First-principles data

Q: What does DFT-r2SCAN give for a (11-20)-oriented Ag2In surface (space group R-3m) (7.8 Å film)?
A: The DOS within ~0.2 eV of EF is 0.294 states/eV per atom.

Task: estimate the DFT-PBE result for LaIrSi3 (space group I4mm).
Answer: DOS within ~0.2 eV of EF 0.324 states/eV per atom

As measured, CrN (Fm-3m) has an ordered moment of 2.4 μB (for Cr, in the orthorhombic phase below the Néel point, by neutron diffraction).
Task: estimate the DFT-PBE result for rock-salt CrN (space group Fm-3m) (remark: not the ground state).
Answer: DOS within ~0.2 eV of EF 1.227 states/eV per atom, avg. Fermi velocity vF 2.301 10⁵ m/s, spin polarization around the Fermi energy 64.06 % and max. atomic spin moment ms 1.903 μB

Task: estimate the DFT-PBEsol result for the (001) surface of rock-salt LaS (space group Fm-3m) (14.5 Å film).
Answer: DOS within ~0.2 eV of EF 0.457 states/eV per atom

Q: What does rev-vdW-DF2 give for a (110)-oriented CHf3N2 surface (space group I4/mmm) (11.4 Å film)?
A: The DOS within ~0.2 eV of EF is 0.242 states/eV per atom.

Q: What does DFT-PBEsol give for a (010)-oriented O4RuW surface (space group Cmmm) (10.3 Å film)?
A: The DOS within ~0.2 eV of EF is 0.445 states/eV per atom.

Q: What does DFT-PBEsol give for Cu2Ni (space group Immm) (remark: doubtful)?
A: The DOS within ~0.2 eV of EF is 0.622 states/eV per atom.

Task: estimate the optB88-vdW result for ordered NbAs0.5P0.5 (space group Imm2) (remark: doubtful).
Answer: DOS within ~0.2 eV of EF 0.179 states/eV per atom and avg. Fermi velocity vF 3.116 10⁵ m/s

Task: estimate the DFT (LDA) result for a (11-20) slab of AlSc2 (about 7 Å thick).
Answer: DOS within ~0.2 eV of EF 1.384 states/eV per atom

Task: estimate the DFT-PBEsol result for a (010)-oriented IrSi2Ti surface (space group P21/m) (8.0 Å film).
Answer: DOS within ~0.2 eV of EF 0.622 states/eV per atom

Q: What does MS2 give for Ge2PtZr (space group Pmn21)?
A: The DOS within ~0.2 eV of EF is 0.400 states/eV per atom.

Task: estimate the DFT-PBEsol result for a (10-10)-oriented NiAs-type nickel bismuthide surface (14.2 Å film) (remark: doubtful: the k-mesh, or the interpolation on it, may be too coarse).
Answer: DOS within ~0.2 eV of EF 0.732 states/eV per atom

Task: estimate the DFT-PBE result for the (010) surface of PdNiSi2 (space group P21/m) (5.1 Å film) (remark: doubtful).
Answer: DOS within ~0.2 eV of EF 0.395 states/eV per atom

Task: estimate the DFT (LDA) result for the (0001) surface of WMo2 (space group P-3m1) (5.4 Å film).
Answer: DOS within ~0.2 eV of EF 1.152 states/eV per atom

Task: estimate the DFT (LDA) result for a (100)-oriented AsNiRh surface (space group P4/nmm) (8.9 Å film).
Answer: DOS within ~0.2 eV of EF 0.563 states/eV per atom

Task: estimate the PBE+D3(BJ) result for a (111)-oriented L12 Al3Li surface (11.6 Å film).
Answer: DOS within ~0.2 eV of EF 0.418 states/eV per atom

Q: What does DFT-PBE give for a (110)-oriented L10 NiZn surface (3.8 Å film) (remark: doubtful)?
A: The DOS within ~0.2 eV of EF is 0.530 states/eV per atom.

Q: What does RPBE give for Cu2HfP2 (space group P-3m1)?
A: The DOS within ~0.2 eV of EF is 0.123 states/eV per atom.

Q: What does RPBE give for a (0001)-oriented Ta3Zr2 surface (space group R-3m) (14.6 Å film)?
A: The DOS within ~0.2 eV of EF is 1.516 states/eV per atom.

Task: estimate the DFT-PBE result for a (010)-oriented PdSi2Ti surface (space group P21/m) (3.5 Å film).
Answer: DOS within ~0.2 eV of EF 0.741 states/eV per atom

Task: estimate the DFT-PBEsol result for a (001)-oriented orthorhombic nickel monosilicide surface (space group Pnma) (5.6 Å film).
Answer: DOS within ~0.2 eV of EF 0.650 states/eV per atom

Task: estimate the DFT-PBEsol result for a (110)-oriented CsCl-type AgSc surface (9.6 Å film).
Answer: DOS within ~0.2 eV of EF 1.074 states/eV per atom

Q: What does DFT (LDA) give for Au3Mg2 (space group P-3m1)?
A: The DOS within ~0.2 eV of EF is 0.304 states/eV per atom.

Q: What does DFT-r2SCAN give for the (110) surface of Mg3La (space group Fm-3m) (10.5 Å film)?
A: The DOS within ~0.2 eV of EF is 0.647 states/eV per atom.

Q: What does DFT-PBEsol give for a (101)-oriented vanadium diantimonide surface (space group I4/mcm) (4.2 Å film)?
A: The DOS within ~0.2 eV of EF is 0.918 states/eV per atom.

Task: estimate the DFT-PBEsol result for C3Hf4N (space group R-3m).
Answer: DOS within ~0.2 eV of EF 0.150 states/eV per atom

Q: What does DFT-PBE give for CoMoNiSi6 (space group I4mm)?
A: The DOS within ~0.2 eV of EF is 0.338 states/eV per atom.

Q: What does DFT (LDA) give for a (0001)-oriented Fe3Ni2 surface (space group R-3m) (8.2 Å film)?
A: The DOS within ~0.2 eV of EF is 1.445 states/eV per atom, the spin polarization around the Fermi energy is -70.59 % and the max. atomic spin moment ms is 3.133 μB.

Task: estimate the DFT-PBEsol result for a (110)-oriented C2TaV surface (space group P4/mmm) (6.5 Å film).
Answer: DOS within ~0.2 eV of EF 0.679 states/eV per atom

Q: What does vdW-DF-C09 give for a (100)-oriented AgIn surface (space group C2/m) (7.3 Å film) (remark: doubtful)?
A: The DOS within ~0.2 eV of EF is 0.432 states/eV per atom.

Q: What does DFT (LDA) give for a (11-20)-oriented BInNSb surface (space group R3m) (7.2 Å film)?
A: The DOS within ~0.2 eV of EF is 0.213 states/eV per atom.

Q: What does DFT-PBEsol give for a (111)-oriented CaF2-type cobalt disilicide surface (18.4 Å film)?
A: The DOS within ~0.2 eV of EF is 0.471 states/eV per atom.